Hf4NiP [P4/mcc, #124] by r2SCAN → volume 17.8 Å³ per atom
YAuIn [P-62m, #189] by PBE → volume 23.2 Å³ per atom [experiment: volume = 22.24 Å³/atom (diffraction)]
iron(II) oxide (FeO) [I-4m2, #119] by r²SCAN+U → volume 12.3 Å³ per atom [experiment: FeO (R-3m): volume = 10.04 Å³/atom (12 K, diffraction)]
LiGdCl4 [I4_1/a, #88] by r²SCAN+rVV10 → volume 22.6 Å³ per atom [experiment: volume = 22.91 Å³/atom (diffraction)]
Be9B40 [P1, #1] by r2SCAN → volume 7.4 Å³ per atom
copper(I) oxide (Cu2O) [I4/mmm, #139] by HSE06 → volume 14.1 Å³ per atom [experiment: Cu2O (Pn-3m): volume = 12.97 Å³/atom (diffraction)]
BaGa2Se4 [Cccm] by PBE → volume 30.1 Å³ per atom
Fe2SbO6 [Cm, #8] by r2SCAN → volume 10.4 Å³ per atom
K4V2O7 [C2/m] by r2SCAN → volume 18.8 Å³ per atom
Zn2BPN4 [I-4, #82] by r²SCAN+rVV10 → volume 8.9 Å³ per atom
vanadium dioxyfluoride (VO2F) [P2_12_12_1, #19] by r²SCAN+rVV10 → volume 11.8 Å³ per atom
NaErO2 [C2/c, #15] by r2SCAN → volume 13.1 Å³ per atom [experiment: volume = 13.46 Å³/atom (diffraction)]